DFT results

At the MACE-MPA-0 (machine-learned potential) level, HfWO4 in P21/c shows a volume of 12.6 Å³/atom.
As measured, CdSe (P63mc) has a volume of 28.05 Å³/atom (diffraction). At the rSCAN level, cadmium selenide in No. 225 shows a volume of 22.9 Å³/atom.
According to MACE-MPA-0 (machine-learned potential), Nb6AsP5 in No. 44 has a volume of 15.9 Å³/atom.
At the CHGNet 0.3.0 (machine-learned potential) level, W2ZnCdO8 in No. 3 ([010] axis strained uniaxially by +3%) shows a volume of 12.6 Å³/atom.
According to PET-OMat-S (machine-learned potential), NaBiSe2 in R-3m has a volume of 27.6 Å³/atom.
At the PET-OMat-S (machine-learned potential) level, GaInAs2 in No. 39 ([001] axis strained uniaxially by -1.5%) shows a volume of 26.5 Å³/atom.
In experiments on InAs (F-43m), the volume is 27.79 Å³/atom (diffraction). At the PBE level, wurtzite InAs in P63mc shows a volume of 29.4 Å³/atom.
According to LDA, Ga3PSb2 in No. 44 has a volume of 24.8 Å³/atom.
At the PBEsol level, beta-lithium aluminide (at 7.5 GPa) shows a volume of 14.1 Å³/atom.
According to PBE, TaBi2SbO8 in No. 47 has a volume of 14.6 Å³/atom.
According to PBE, FeScRbN2 in No. 115 (remark: not the ground state) has a volume of 19.4 Å³/atom.
At the MACE-MPA-0 (machine-learned potential) level, TaNbN in P3m1 shows a volume of 13.4 Å³/atom.
At the PBEsol level, BVSi2 in No. 160 shows a volume of 12.2 Å³/atom.
In the lab, unstrained Ni4B3 (C2/c) shows a volume of 8.52 Å³/atom (diffraction). At the PBE level, Ni4B3 in C2/c (+3% biaxial strain in the (100) plane) shows a volume of 8.9 Å³/atom.
According to PET-OMAD-S (machine-learned potential), MoWN2 in No. 164 (+1% isotropic strain within the (11-20) plane) has a volume of 10.0 Å³/atom.
When LaAlO3 (Pm-3m) at ambient pressure is measured, the volume is 11.11 Å³/atom (diffraction). According to PBEsol, LaAlO3 in Imma (at 2 GPa) has a volume of 10.7 Å³/atom.
At the PBE level, LiPd2Zn in Fm-3m shows a volume of 13.8 Å³/atom.
According to PBE, SnSi5C6 in No. 156 (-3% isotropic strain within the (0001) plane) has a volume of 10.8 Å³/atom.
According to EAM (force field), TiAgCo2 in No. 187 has a volume of 14.4 Å³/atom.
At the LDA level, B2NSb in No. 156 shows a volume of 11.6 Å³/atom.
According to PBE, In4B3P7 in No. 8 has a volume of 19.0 Å³/atom.
According to PET-MAD-S 1.6 (machine-learned potential), PdCoSi4 in No. 166 ([0001] axis strained uniaxially by -3%) has a volume of 14.0 Å³/atom.
According to PBE+D3(BJ), BiSbSeTe2 in C2/m (C2/m order with 67% unlike pairs) has a volume of 30.6 Å³/atom.
In experiments on unstrained CoSi2 (Fm-3m), the volume is 12.87 Å³/atom (diffraction). According to PBE, fluorite-type cobalt disilicide in No. 225 (-1.5% isotropic strain within the (001) plane) has a volume of 12.7 Å³/atom.